DFT results

Within r2SCAN+D4, BiLaCs2Te4 in P2/m, monoclinic (remark: without LO-TO splitting) is found to have a highest-frequency Γ mode without LO–TO splitting of 139 cm-1.
CaCdMgSi2 in I-4m2 was studied in HSE06 (remark: without LO-TO splitting), where its highest-frequency Γ mode without LO–TO splitting equals 437 cm-1.
Within PBEsol, BiBaO2Cl in Cmcm, orthorhombic (remark: without LO-TO splitting) is found to have a highest-frequency Γ mode without LO–TO splitting of 548 cm-1.
L12 AgPt3 was studied in vdW-DF3-opt2 (remark: without LO-TO splitting), where its highest-frequency Γ mode without LO–TO splitting equals 200 cm-1.
Within PBEsol, α-elemental tin in Fd-3m, cubic (biaxial ε∥ = -0.5%, (110) plane) (remark: without LO-TO splitting) is found to have a highest-frequency Γ mode without LO–TO splitting of 185 cm-1. In experiments on Sn (alpha-Sn, diamond structure, Fd-3m), the highest zone-centre phonon is 197 cm⁻¹ (film, Raman spectroscopy).
yttrium orthoniobate in I41/amd, tetragonal (shear strain of +3% between the [100] and [001] directions) was studied in r2SCAN (remark: without LO-TO splitting), where its highest-frequency Γ mode without LO–TO splitting equals 908 cm-1. Measurements on unstrained YNbO4 (M fergusonite (monoclinic), C2/c) find a highest zone-centre phonon of 815 cm⁻¹ (powder, Raman-active modes only, Raman spectroscopy).
SnCd4Te5 in I4/mmm, tetragonal was studied in PET-OMat-S (machine-learned potential) (remark: without LO-TO splitting), where its highest-frequency Γ mode without LO–TO splitting equals 110 cm-1.
RhTa in Cmcm, orthorhombic was studied in MACE-MPA-0 (machine-learned potential) (remark: without LO-TO splitting), where its highest-frequency Γ mode without LO–TO splitting equals 172 cm-1.
Pd3W in I4/mmm, tetragonal (pressure: 5 GPa) was studied in r2SCAN (remark: without LO-TO splitting), where its highest-frequency Γ mode without LO–TO splitting equals 236 cm-1.
Within r2SCAN, B2PSb in P-4m2 (remark: without LO-TO splitting) is found to have a highest-frequency Γ mode without LO–TO splitting of 711 cm-1.
Within r2SCAN, In2Ni3W in P4/mmm, tetragonal (remark: without LO-TO splitting) is found to have a highest-frequency Γ mode without LO–TO splitting of 216 cm-1.
Within r2SCAN, ScZnSe2 in R-3m, rhombohedral (remark: without LO-TO splitting) is found to have a highest-frequency Γ mode without LO–TO splitting of 278 cm-1.
InAl2As2Bi in Pm was studied in r2SCAN (remark: without LO-TO splitting), where its highest-frequency Γ mode without LO–TO splitting equals 348 cm-1.
Within r2SCAN+D4, distrontium diphosphate in C2/m, monoclinic (shear strain of +2.25% between the [001] and [010] directions) (remark: without LO-TO splitting) is found to have a highest-frequency Γ mode without LO–TO splitting of 1108 cm-1.
Within PBEsol, FeTi3Co4 in Im-3m, cubic (remark: without LO-TO splitting) is found to have a highest-frequency Γ mode without LO–TO splitting of 314 cm-1.
CuPtW in P4/nmm, tetragonal was studied in PBEsol (remark: without LO-TO splitting), where its highest-frequency Γ mode without LO–TO splitting equals 236 cm-1.
Within PBEsol, Cr7Mo in I4/mmm, tetragonal (remark: without LO-TO splitting) is found to have a highest-frequency Γ mode without LO–TO splitting of 325 cm-1.
Within r2SCAN, CdMgSi2P4 in I-4, tetragonal (biaxial ε∥ = -1.2%, (001) plane) (remark: without LO-TO splitting) is found to have a highest-frequency Γ mode without LO–TO splitting of 482 cm-1.
L21 InCo2Cr (cell parameters taken from TiCo2In) was studied in SevenNet-l3i5 (machine-learned potential) (remark: without LO-TO splitting), where its highest-frequency Γ mode without LO–TO splitting equals 195 cm-1.
Within vdW-DF3-opt1, LaCu4In in F-43m (+2% biaxial strain in the (001) plane) (remark: without LO-TO splitting) is found to have a highest-frequency Γ mode without LO–TO splitting of 218 cm-1.
Within PBEsol, Li2SrTiO4 in I-42m (remark: without LO-TO splitting) is found to have a highest-frequency Γ mode without LO–TO splitting of 711 cm-1.
Within PBEsol, Al4InAsSb4 in R3m, rhombohedral (uniaxial ε_[11-20] = +1.5%, ε⊥ = 0) (remark: without LO-TO splitting) is found to have a highest-frequency Γ mode without LO–TO splitting of 344 cm-1.
Bi2YLa in R-3m, rhombohedral (biaxial ε∥ = +1%, (10-10) plane) was studied in HSE12 (remark: without LO-TO splitting), where its highest-frequency Γ mode without LO–TO splitting equals 161 cm-1.
ZrCs2Br5I in I4mm, tetragonal was studied in HSE06 (remark: without LO-TO splitting), where its highest-frequency Γ mode without LO–TO splitting equals 226 cm-1.